Calculated properties

r²SCAN predicts that CaPd2Au3 (space group P6/mmm) has an E_f of -0.49 eV per atom.
r²SCAN gives a (210)-oriented B2 RhGa surface a work function Φ of 4.59 eV.
HSE06 gives LaNb3O9 (space group C2/m) an E_f of -2.97 eV per atom.
r²SCAN+U with the gap of HSE06, with independent particles gives Y₂V₃O₉ (space group P2₁) an optical constant k of the film at 248 nm of 0.86 and a refractive index n of the film at 248 nm of 2.81.
r²SCAN+rVV10 gives LaMgGa (space group P-62m) a compression modulus of 54 GPa.
r²SCAN+rVV10 predicts that W₅N₆ (space group P6₃/mcm) has a net magnetic moment μ of 0.00 μ_B/atom.
r²SCAN predicts that a (21-31)-oriented Ti₂NbO₆ surface (space group P-31m) has a surface formation energy of 1.00 J m-2.
r²SCAN gives a (112)-oriented Sc₂TiPt₃ surface (space group Immm) a work function Φ of 3.98 eV.
r²SCAN, from the optical spectrum gives CaTaN₂ (space group R-3m) a plasma frequency ω_p of the free electrons of 5.35 eV.
isotropic Eliashberg theory in PBEsol predicts that V5C2 (space group P-1) has an isotropic Migdal–Eliashberg critical temperature of 0.2 K.
r²SCAN gives Nb₄InC₂ (space group Cmcm) a theoretical density of 8.12 g cm⁻³, a ΔE vs. competing phases of 149 meV per atom, a cohesive energy of 6.60 eV per atom and an electronic DOS g(E_F) of 0.47 per eV per atom.
HSE06+D3 predicts that Cu₂ZnIn₂S₅ (space group Cm) has a calculated lowest direct bandgap of 1.32 eV, a theoretical density of 4.75 g cm⁻³ and a ΔE vs. competing phases of 12 meV per atom.
HSE06, on the structure from r²SCAN, of the electrons alone, at long wavelengths predicts that Mg2CoTa2O8 (space group C2/c) has an optical anisotropy Δn of 0.074 and an index of refraction (n) of 1.975.
HSE06 gives Cu2BeGeS4 (space group I-4) (remark: without LO-TO splitting) a highest Γ-point phonon frequency of 531 cm-1.
Meep, on r²SCAN gives double hexagonal close-packed praseodymium a contrast for dense lines and spaces on the mask of 95.5 % and a mask ΔBF between two pitches of 19.3 nm.
isotropic Eliashberg theory in r²SCAN predicts that Ti₂Ge₃Si (space group C222₁) has an isotropic Eliashberg T_c (r2SCAN, SOC-corrected where applicable) of 0.0 K.
r²SCAN+rVV10 gives Cd₅Te₄S (space group P3m1) a compression modulus of 45 GPa.
r²SCAN+rVV10 predicts that a (100)-oriented NaTlS₃ surface (space group Cmc2₁) has an IP of 5.20 eV.
the Boltzmann equation for a metal (on r²SCAN's electron-phonon coupling, with PBEsol's spin-orbit correction) gives BaPd₂Sn (space group Pmmn) an electron MFP at 300 K (r²SCAN, incl. SOC correction if any) of 7.7 nm, a phonon-limited electrical resistivity at 300 K of 34.46 μΩ cm, a r2SCAN resistivity of a square wire of width 8 nm at 300 K, including any spin-orbit correction of 30.7 μΩ cm, a Drude relaxation time at 300 K (r2SCAN, with any spin-orbit correction) of 9.1 fs, a ratio of worst-direction to best-direction resistivity in r2SCAN, after any SOC correction of 42.15 and a r2SCAN electron-phonon resistivity at 300 K in the lowest-resistivity direction, including any SOC correction of 21.43 μΩ cm.
r²SCAN gives Sc₃SbTe₂ (space group C2/c) a modulus of rigidity of 37 GPa and a Young's modulus (Y) of 94 GPa.
As measured, MgS (Fm-3m) has a density of 2.66 g/cm³ (calculated from X-ray cell) and a cohesive energy of 739 kJ/mol (heats of formation). r²SCAN predicts that zinc-blende magnesium sulfide has a theoretical density of 2.06 g cm⁻³, a ΔE vs. competing phases of 31 meV per atom and a cohesive energy of 3.98 eV per atom.
HSE06 gives BaY₂Se₄ (space group Pnma) a calculated band gap E_g of 2.16 eV.
Experimentally, KZnAs (P63/mmc) has a volume of 26.43 Å³/atom (diffraction). r²SCAN+rVV10 predicts that KZnAs (space group P6₃/mmc) has an average volume per atom of 25.6 Å^3/atom.
HSE06 gives cubic antiperovskite Ca₃PN a calculated band gap E_g of 1.61 eV.